DFT results

At the LAK level, the (001) facet of Hf2 N2 O1 (C2/c) (7.2 Å thick) shows an E<sub>vac</sub> − E<sub>CBM</sub> of 3.71 eV.
At the PBE+D3(BJ) level, a two-dimensional structure of Mo1 Se1 Te1 (C2/m) (2-layer-thick film) shows an E<sub>vac</sub> − E<sub>CBM</sub> of 3.92 eV.
At the DFT-LDA level, a two-dimensional structure of Ge1 Se4 Sn1 (P2/m) (layer number N = 1) shows an E<sub>vac</sub> − E<sub>CBM</sub> of 5.72 eV.
According to r2SCAN+SOC, the (001) surface of SnGe (Pmma) (12.3 Å film, hydrogen-capped) has an E<sub>vac</sub> − E<sub>CBM</sub> of 4.43 eV.
According to DFT (PBE), a two-dimensional structure of gallium monoselenide has an E<sub>vac</sub> − E<sub>CBM</sub> of 4.01 eV.
At the DFT-LDA level, a neutral V<sub>Se</sub> center in a sheet of molybdenum(IV) selenide (simulation box of 36 atoms) shows an E<sub>vac</sub> − E<sub>CBM</sub> of 4.66 eV.
According to DFT (PBE), the (11-20) facet of O1 S1 Sr2 (R-3m) (7.8 Å thick) has an E<sub>vac</sub> − E<sub>CBM</sub> of 1.89 eV.
At the hybrid DFT (HSE06) level, a two-dimensional structure of 2H-tungsten(IV) telluride (3-layer-thick film) shows an E<sub>vac</sub> − E<sub>CBM</sub> of 3.60 eV.
At the HSE06@PBE level, a two-dimensional structure of aluminium trichloride shows an E<sub>vac</sub> − E<sub>CBM</sub> of 1.95 eV.
According to RPBE+D3, a neutral C<sub>Ge</sub> center in a sheet of germanium carbide (simulation box of 32 atoms) has an E<sub>vac</sub> − E<sub>CBM</sub> of 3.07 eV.
As measured, ZnSe (F-43m) has an electron affinity of 4.06 eV. According to WC, the (10-10) facet of wurtzite zinc monoselenide (10.3 Å thick) has an E<sub>vac</sub> − E<sub>CBM</sub> of 3.97 eV.
At the HSE06@PBE level, the (010) facet of Al4 As5 Ga1 (Imm2) (10.1 Å thick) shows an E<sub>vac</sub> − E<sub>CBM</sub> of 4.23 eV.
According to DFT (PBEsol), the (100) facet of Cd5 S2 Se2 Te1 (I-4m2) (8.6 Å thick) has an E<sub>vac</sub> − E<sub>CBM</sub> of 4.31 eV.
At the DFT (PBEsol) level, the (110) facet of antifluorite dilithium sulfide (Fm-3m) (10.1 Å thick) shows an E<sub>vac</sub> − E<sub>CBM</sub> of 2.04 eV.
According to DFT-LDA, the (100) facet of Cd2 S2 Se1 Zn1 (I-4m2) (4.1 Å thick) has an E<sub>vac</sub> − E<sub>CBM</sub> of 3.98 eV.
According to DFT-LDA, the (010) facet of Ba2 Sn1 (Pnma) (11.4 Å thick) has an E<sub>vac</sub> − E<sub>CBM</sub> of 2.47 eV.
According to HSEsol, the (11-20) surface of MgCdS2 (R3m) (4.1 Å film) has an E<sub>vac</sub> − E<sub>CBM</sub> of 3.31 eV.
In the lab, InSe (layered, R3m) shows an electron affinity of 4.45 eV (few layers). At the DFT-LDA level, a two-dimensional structure of monoclinic indium(II) selenide (3-layer-thick film) shows an E<sub>vac</sub> − E<sub>CBM</sub> of 4.40 eV.
At the DFT (PBEsol) level, the (110) surface of zinc-blende BP (F-43m) (8.0 Å film) shows an E<sub>vac</sub> − E<sub>CBM</sub> of 5.23 eV.
Experimentally, ZrO2 (phase not stated) has an electron affinity of 2.07 eV. At the DFT (r2SCAN) level, the (100) facet of zirconium(IV) oxide (C2/m) (12.6 Å thick) shows an E<sub>vac</sub> − E<sub>CBM</sub> of 2.65 eV.
At the DFT (PBEsol) level, the (010) facet of silver aluminium oxide (Pna2<sub>1</sub>) (3.4 Å thick) shows an E<sub>vac</sub> − E<sub>CBM</sub> of 4.52 eV.
According to DFT (PBE), the (10-10) facet of wurtzite magnesium telluride (P6<sub>3</sub>mc) (4.0 Å thick) has an E<sub>vac</sub> − E<sub>CBM</sub> of 2.60 eV.
According to TPSS, the (010) facet of Cd3 S2 Se1 (Imm2) (6.3 Å thick) has an E<sub>vac</sub> − E<sub>CBM</sub> of 3.95 eV.
At the DFT (r2SCAN) level, the (11-20) facet of Al1 In1 Sb2 (P3m1) (4.5 Å thick) shows an E<sub>vac</sub> − E<sub>CBM</sub> of 3.70 eV.